crystal; symmetry; case; theory; remark; result; measured
HfNi2Ru4Zn; Amm2; -1.5% (001) biaxial strain; AM05; -; D(E) averaged from about 0.2 eV below to about 0.2 eV above E_F 0.925 states/eV per atom; -
SrAl2ZrO6; R32; -; optB88-vdW; -; m_e* 1.44 mₑ; -
SrPt2As; I-42d; -; r²SCAN; -; mean atomic volume 26 Å³ per atom; -
Hf3Te2; I4/mmm; -; rVV10; -; D(E) averaged from about 0.2 eV below to about 0.2 eV above E_F 0.524 states/eV per atom; -
W2FeB2; P4/mbm; +1.5% strain applied along the [001] axis; PBEsol+DMFT; -; computed E_gap 0.0 eV; -
Li2TlAsS4; I-42m; +1.5% (100) biaxial strain, out-of-plane dimension fixed; PBEsol; -; "photon energy at which the absorption coefficient reaches 10 μm⁻¹ 2.638 eV; power reflection coefficient at 589 nm 25.12 %; index of refraction at 589 nm 2.989; extinction coefficient k at 589 nm 0.234; index of refraction at 193 nm 1.642; extinction coefficient k at 193 nm 2.029"; -
Ti4Ni3; P6/mmm; -; r2SCAN+rVV10; -; mean atomic volume 13 Å³ per atom; -
LiAgCrO4; I-4; -; SCAN0; -; computed minimum vertical band gap 4.119 eV; -
Ta3Y2S6; R32; -; AM05; -; D(E) averaged from about 0.4 eV below to about 0.4 eV above E_F 0.583 states/eV per atom; -
CoAuAgSn2; P3m1; spin-polarized, FM; SOGGA; -; "D(E) averaged from about 0.4 eV below to about 0.4 eV above E_F 0.443 states/eV per atom; maximum atom-resolved spin moment 0.000 Bohr magnetons"; -
Mg3MoO6; R3; -; LDA+U; -; computed E_gap 2.4 eV; -
trirutile Ta2VO6; -; -1% (100) biaxial strain; PBEsol; not the ground state; mean atomic volume 11 Å³ per atom; unstrained Ta2VO6 (P42/mnm): volume = 11.05 Å³/atom (diffraction)
AsS2; P-3m1; -; HSE06+D3(BJ); -; formation energy 0.0 eV/atom; -
ScSb2O4Cl; P4/mmm; -; r²SCAN; -; Debye temperature derived from elastic moduli 419.4 K; -
C4H16Cl4FeN2; P21/c; -; r2SCAN+D3(BJ); -; "lattice constant a 7.716 Å; b 11.10 Å; cell parameter along the c axis 15.42 Å; density ρ 1.600 g/cm³; mean nearest-neighbor separation 1.285 Å; cell angle beta (conventional cell) 114.4 °"; -
BaCdTiSe4; P21/m; +2% (100) biaxial strain; EV93; -; reciprocal of the direction-averaged inverse hole effective mass 1.310 mₑ; -
Sc3TaCo4; P4/mmm; +2% (001) biaxial strain; MACE-MPA-0 (machine-learned potential); -; mean atomic volume 15 Å³ per atom; -
BaNbP2O8; P-3m1; -; r²SCAN; doubtful: a missing or small moment may come from starting with too little spin, or none; computed E_gap 0.0 eV; -
FePd4Si2; R-3m; -; PET-OMat-S (machine-learned potential); -; formation energy -0.4 eV/atom; -
Ni5Au2Sb; I4/mmm; -; PBEsol; -; formation energy -0.1 eV/atom; -
O; P42/mnm; under 8 GPa; HSE06+D3; -; "maximum atom-resolved spin moment 0.830 Bohr magnetons; median energy of optical transitions 17.51 eV"; -
IrB2; Pmmn; under 15 GPa; LDA (VWN); -; computed E_gap 0.0 eV; -
Zr4AsSe5; C2/m; -; PBEsol; without LO-TO splitting; highest Γ-point phonon frequency 271 cm^-1; -
tetragonal Zr2Cu; -; -; r²SCAN; -; "density ρ 7.047 g/cm³; mean nearest-neighbor separation 2.854 Å; lattice constant a 3.220 Å; cell parameter along the c axis 11.18 Å; average nearest-neighbor distance at the 12-coordinate Cu site 2.976 Å"; a = 3.22, c = 11.183 Å (X-ray powder diffraction)